DFT results

| crystal | symmetry | system | measured | method | remark | result |
|---|---|---|---|---|---|---|
| Ag4TiS4 | I-42m, No. 121 | - | - | PET-MAD-S 1.6 (machine-learned potential) | - | V/N 22.1 Å3/atom |
| Ta6S6AsSe5 | Cm | far pair | - | PET-OMAD-S (machine-learned potential) | doubtful: it includes the strain energy of another functional's geometry | pairwise interaction energy ΔE_int (positive = repulsive) -0.053 eV |
| Cd3SSeTe | P3m1, No. 156 | biaxially strained by -1.5% in the ordered crystal's own (0001) plane | - | HSE06 | - | calculated widest gap in the density of states around EF 0.822 eV; calculated energy gap between occupied and unoccupied states 0.822 eV |
| WC-type VN | P-6m2, No. 187 | (11-20) facet, film 6.8 angstroms in thickness | - | GGA-PBEsol | - | mean NN distance 1.968 Å; film thickness t from the outermost nuclear positions 5.215 Å; shortest nearest-neighbor distance 1.887 Å |
| ZrWC2 | P-6m2 | (11-20) surface, 9.1 Å film | - | optB88-vdW | doubtful: it includes the strain energy of another functional's geometry | γ_surf 2.71 J/m^2 |
| In3GaSe3S | P3m1, No. 156 | substitutional C on the Ga site, substitution level 1/4 | - | HSE06 | doubtful | total spin moment ms of the cell 0.500 μ_B; largest local magnetic moment (spin contribution) 0.039 μ_B |
| VSnO4 | Cmmm | (100) surface, 9.7 Å film | - | PW91 | doubtful | density of states within about 0.2 eV of the Fermi energy 0.133 states/eV per atom; spin polarisation in the vicinity of the Fermi level 100 % |
| tetragonal SiS2 | I-42d, No. 122 | - | volume 21.34 Å³/atom (diffraction) | WC | - | V/N 21.6 Å3/atom |